Calculated properties

6R-calcium disilicide by DFT (r2SCAN) => calculated band gap Eg 0.00 eV [measured: band gap 0 eV (6-layer polytype, metallic, no gap)]